At the r²SCAN level, HgZn4O5 [C2/c] shows a net magnetic moment μ of 0.00 μB/atom.
At the r2SCAN+U+rVV10 level, O1-NiO2 [P-3m1] shows a net magnetic moment μ of 0.00 μB/atom.
According to r²SCAN, rhombohedral KIO3 [R3m] has a highest Γ-point phonon frequency without LO–TO splitting of 746 1/cm, a position of the strongest Raman peak between 120 and 400 cm⁻¹ of 161 1/cm, a differential Raman cross-section per unit volume of the most intense peak between 120 and 400 cm⁻¹ of 68.5 10⁻⁹ per cm and steradian, a total Raman scattering efficiency in the 120–400 cm⁻¹ range (excluding LO modes) of 162.1 10⁻⁹ per cm and steradian and a fraction of the full spectrum's integrated Raman intensity due to the strongest line from 120 to 400 cm⁻¹ of 2 %.
According to PBEsol, tetragonal GaNb2Sb3 [P-4m2, tetragonal] has a lowest principal resistivity ρ_min at room temperature (phonon scattering only) of 43.07 μΩ-cm, a ratio of the resistivity along the least conductive direction to that along the most conductive of 1.50, a phonon-limited electrical resistivity at 77 K from the Ziman formula of 7.07 μΩ-cm, a temperature coefficient of the phonon-limited resistivity at room temperature of 0.366 % per K, a Drude relaxation time at room temperature of 28.2 fs and a Drude plasma frequency ωp from PBEsol of 1.89 eV.
At the an independent-particle absorption spectrum (r2SCAN, shifted to HSE06's gap) level, rhombohedral Au3K3Sb2 [R-3m, rhombohedral] shows an independent-particle electronic dielectric constant of 9.83, a difference in optical absorption threshold between polarizations of 0.57 eV and a calculated offset of the absorption edge above Eg of 0.09 eV.
According to r2SCAN+rVV10, rhombohedral InYNa2O4 [R-3m, rhombohedral] has a net magnetic moment μ of 0.00 μB/atom.
According to r2SCAN, averaged at 300 K, trigonal Mg2CaAs2 [P-3m1, trigonal] has an average hole effective mass of 0.43 mₑ.
At the r2SCAN+D4 with independent particles and r2SCAN+D4's gap, at long wavelengths level, monoclinic SbSBr (antimony sulfobromide) [P21/m, monoclinic] (gap: own, wavelength: 589, thickness: 500) shows a long-wavelength refractive index (IPA) of 2.80 and a long-wavelength birefringence in the independent-particle approximation of 0.566.
According to r2SCAN+rVV10, hexagonal SrLiSb [P63/mmc, hexagonal] has a calculated E_gap of 1.14 eV.
At the r2SCAN+rVV10 level, orthorhombic InZn2AgTe4 [Pmn21, orthorhombic] shows an E_f of -0.42 eV/atom.
According to r2SCAN+rVV10, rhombohedral YLiSe2 [R-3m, rhombohedral] has a mean atomic volume of 22.8 Å3/atom.
As measured, TlAsS2 (lorandite, P21/c) has a band gap of 1.8 eV. According to r2SCAN+rVV10, TlAsS2 [R-3m] has a calculated E_gap of 0.28 eV.
At the r2SCAN+rVV10 level, tetragonal CuRbTe2 [P4/nmm, tetragonal] shows a lowest plasma energy ħω_p over all polarisations of 0.11 eV, a solar absorption efficiency of a flat surface of 44 %, a plasmonic quality factor −ε1/ε2 at 633 nm of 0.92 and a reflectance at 633 nm of 59 %.
At the r²SCAN level, CeHfO4 [P21] shows an ε_inf of 5.98, a frequency of the softest optical mode at the Brillouin-zone center of 79 1/cm, a highest phonon frequency at Γ with the non-analytical term correction of 710 1/cm and a mean polar phonon frequency of 155 1/cm.
As measured, RhAsS (pyrite-type derivative) has a density of 7.22 g/cm³ (298 K, X-ray density). According to r²SCAN, cubic RhAsS [P213, cubic] has a crystallographic density Dx of 7.12 g/cm³, a decomposition energy (negative if stable) of 7 meV atom⁻¹ and a crystal binding energy relative to isolated atoms of 4.49 eV/atom.
At the r²SCAN level, cubic AlFe3H [Pm-3m, cubic] shows a net magnetic moment μ of 1.46 μB/atom.
According to the Wannier-Mott model (on r2SCAN's masses and permittivity), rhombohedral LiBiO3 (lithium bismuthate) [R3c, rhombohedral] has a Wannier-Mott exciton radius of 8.0 Å and an exciton binding energy in the hydrogenic Wannier model of 0.142 eV.
According to r2SCAN+rVV10, averaged at 300 K, TlLaCd3Se5 [P3m1] has an average hole effective mass of 0.87 mₑ.
According to PBEsol, InZr2C MAX phase [P63/mmc, hexagonal] (wavelength: 450, thickness: 10) has a lowest plasma energy ħω_p over all polarisations of 1.84 eV, a reflectance at 450 nm of 46 %, a plasmonic quality factor −ε1/ε2 at 450 nm of 0.00, a L* colour parameter of 77, an a* (CIE 1976 L*a*b*) of 0.00 and a CIELAB yellow-blue coordinate b* of 5.
According to r2SCAN+rVV10, triclinic Ga3Po2Br5 [P1, triclinic] has a Fröhlich coupling constant for electrons of 1.52, an electron Fröhlich polaron binding energy E_pol of 25.4 meV, a static dielectric constant used in the polaron calculation of 8.6 and an average LO phonon energy of 16 meV.
At the r²SCAN level, NaAuH3 [C2/m] shows an E_f of -0.14 eV/atom.
Experiment gives Zn2CaSb2 (P-3m1) a volume of 25.50 Å³/atom (diffraction). At the r2SCAN+rVV10 level, trigonal Zn2CaSb2 [P-3m1, trigonal] shows a mean atomic volume of 25.1 Å3/atom.
At the HSE06 level, rhombohedral BaNaH3 [R-3c, rhombohedral] shows a calculated E_gap of 3.87 eV.
At the PBEsol level, La2IrI [P63/mmc] shows an electrical resistivity of a square nanowire 8 nm wide at room temperature of 66.9 μΩ-cm.
According to r2SCAN+rVV10, rhombohedral YSiTe3 [R-3, rhombohedral] has a crystallographic density Dx of 5.01 g/cm³ and a crystal binding energy relative to isolated atoms of 4.24 eV/atom.
According to r²SCAN, tetragonal PtBaSe2 [P4/mbm, tetragonal] (temperature: 300) has a 4-phonon to total scattering rate ratio for heat-carrying modes (phonon BTE, r2SCAN, 300 K) of 8 % and a κ-weighted median phonon MFP (r2SCAN, BTE, 300 K) of 20.0 nm.
At the HSE06 level, Y2Ti3O9 [P21/m] shows a calculated smallest direct band-gap energy Eg,dir of 4.06 eV.
According to HSE06, monoclinic HfMgAc2O6 [P21/c, monoclinic] has an E_f of -3.42 eV/atom.
At the r2SCAN, from the optical spectrum level, tetragonal HfI [P4/nmm, tetragonal] shows an intraband plasma frequency of 3.39 eV.
According to r²SCAN, monoclinic Na9K10Cl19 [C2/m, monoclinic] has an ε_inf of 2.35.
At the r2SCAN+rVV10 level, monoclinic Ti4O7 (tetratitanium heptoxide) [C2/m, monoclinic] (remark: the magnetic order is undecided) shows a net magnetic moment μ of 0.04 μB/atom.
At the Boltzmann equation in r2SCAN level, gamma-magnesium hydride [Pbcn, orthorhombic] (temperature: 300) shows an avg. lattice thermal conductivity (LTC) at room temperature with the r2SCAN meta-GGA of 20.6 W/mK, a worst-direction phonon thermal conductivity kph at room temperature (Boltzmann transport, r2SCAN) of 18.00 W/mK, a κph anisotropy ratio (max/min, 300 K, r2SCAN-BTE) of 1.30, a mean relative phonon linewidth at room temperature (BTE, r2SCAN) of 1.0 % and a fraction of the phonon thermal conductivity carried by interband tunneling at room temperature (r2SCAN BTE) of 1 %.